DFT results

CsRb2TeF (P4/mmm)
functional: PBEsol
cell parameter a: 5.543 Å
unit-cell edge length c: 5.662 Å
density ρ: 4.300 g/cc
mean nearest-neighbour (NN) spacing: 3.013 Å

NbIr (P4/mmm), +1.6% biaxial strain parallel to (110)
functional: r2SCAN
cell parameter a: 2.854 Å
unit-cell edge length c: 3.933 Å
density ρ: 14.79 g/cc
mean nearest-neighbour (NN) spacing: 2.790 Å
shortest Nb–neighbor distance in the first coordination shell: 2.790 Å
longest Nb–neighbour distance in the first coordination sphere: 2.854 Å
measured: unstrained NbIr (L1_0, P4/mmm): density 15.2 g/cm³; unstrained NbIr (P4/mmm): a = 2.848, c = 3.859 Å (diffraction)

V2WSi2 (P4/mbm)
functional: r2SCAN
cell parameter a: 6.443 Å
unit-cell edge length c: 3.220 Å
density ρ: 8.496 g/cc
mean nearest-neighbour (NN) spacing: 2.432 Å

alpha-zinc diphosphide
functional: r2SCAN
cell parameter a: 5.059 Å
unit-cell edge length c: 18.44 Å
density ρ: 3.585 g/cc
mean nearest-neighbour (NN) spacing: 2.232 Å
shortest P–neighbor distance in the first coordination shell: 2.173 Å
longest P–neighbour distance in the first coordination sphere: 2.399 Å
measured: a = 5.08, c = 18.59 Å (tetragonal), density 3.51 g/cm³ (tetragonal)

AgPtCuAl (Pmmm)
functional: r2SCAN
cell parameter a: 3.582 Å
unit cell dimension b: 3.878 Å
unit-cell edge length c: 4.146 Å
density ρ: 11.35 g/cc
mean nearest-neighbour (NN) spacing: 2.639 Å

CaMgAuAl (Cmc2_1)
functional: r2SCAN
cell parameter a: 4.410 Å
unit cell dimension b: 10.44 Å
unit-cell edge length c: 7.583 Å
density ρ: 5.485 g/cc
mean nearest-neighbour (NN) spacing: 2.744 Å

ordered Mg0.25Cd0.75S (P-4m2)
functional: r2SCAN
cell parameter a: 4.123 Å
unit-cell edge length c: 11.62 Å
density ρ: 4.120 g/cc
mean nearest-neighbour (NN) spacing: 2.511 Å

ScHfCo4 (F-43m)
functional: r2SCAN
cell parameter a: 6.783 Å
density ρ: 9.771 g/cc
mean nearest-neighbour (NN) spacing: 2.533 Å

α-silver gallium oxide (R-3m)
functional: PBEsol
cell parameter a: 2.985 Å
unit-cell edge length c: 18.52 Å
density ρ: 7.306 g/cc
mean nearest-neighbour (NN) spacing: 2.017 Å
mean separation ⟨d⟩ between silver and its 2 closest neighbors: 2.081 Å
measured: a = 2.991, c = 18.555 Å (3-layer polytype, powder XRD)

GeSi6C (R3m)
functional: r2SCAN
cell parameter a: 3.712 Å
unit-cell edge length c: 36.50 Å
density ρ: 2.896 g/cc
mean nearest-neighbour (NN) spacing: 2.193 Å
shortest Ge–neighbor distance in the first coordination shell: 2.230 Å
longest Ge–neighbour distance in the first coordination sphere: 2.405 Å

Al6WO12 (R-3), at 4 GPa
functional: r2SCAN
cell parameter a: 8.558 Å
unit-cell edge length c: 8.001 Å
density ρ: 5.278 g/cc
mean nearest-neighbour (NN) spacing: 1.857 Å
shortest O–neighbor distance in the first coordination shell: 1.833 Å
longest O–neighbour distance in the first coordination sphere: 2.006 Å

CaIrCoSi2 (I-4m2)
functional: r2SCAN
cell parameter a: 3.978 Å
unit-cell edge length c: 9.987 Å
density ρ: 7.299 g/cc
mean nearest-neighbour (NN) spacing: 2.483 Å

VRu2 (Immm), -1.6% biaxial strain parallel to (100)
functional: r2SCAN
cell parameter a: 2.758 Å
unit cell dimension b: 3.617 Å
unit-cell edge length c: 7.998 Å
density ρ: 10.54 g/cc
mean nearest-neighbour (NN) spacing: 2.627 Å
shortest Ru–neighbor distance in the first coordination shell: 2.627 Å

monoclinic Ba2BiTaO6, -1% axial strain in the [001] direction
functional: r2SCAN
cell parameter a: 10.44 Å
unit cell dimension b: 6.074 Å
unit-cell edge length c: 6.048 Å
density ρ: 8.033 g/cc
mean nearest-neighbour (NN) spacing: 2.166 Å
shortest O–neighbor distance in the first coordination shell: 1.992 Å

SnSi2Ge3 (P3m1), -1.5% biaxial strain parallel to (0001)
functional: PBEsol
cell parameter a: 3.988 Å
unit-cell edge length c: 10.05 Å
density ρ: 4.712 g/cc
mean nearest-neighbour (NN) spacing: 2.438 Å
shortest Si–neighbor distance in the first coordination shell: 2.405 Å
longest Si–neighbour distance in the first coordination sphere: 2.592 Å

ZrNbGe2Sb2 (P4mm), -2% biaxial strain parallel to (001)
functional: r2SCAN
cell parameter a: 3.698 Å
unit-cell edge length c: 8.579 Å
density ρ: 8.110 g/cc
mean nearest-neighbour (NN) spacing: 2.772 Å
shortest Ge–neighbor distance in the first coordination shell: 2.615 Å
longest Ge–neighbour distance in the first coordination sphere: 2.856 Å